{"compound": "hexagonal TiO2", "space_group": "P6222", "method": "GFN1-xTB (tight binding)", "volume [Å³/atom]": 17.0, "expt.": "TiO2 (P42/mnm): volume = 10.40 Å³/atom (diffraction)"}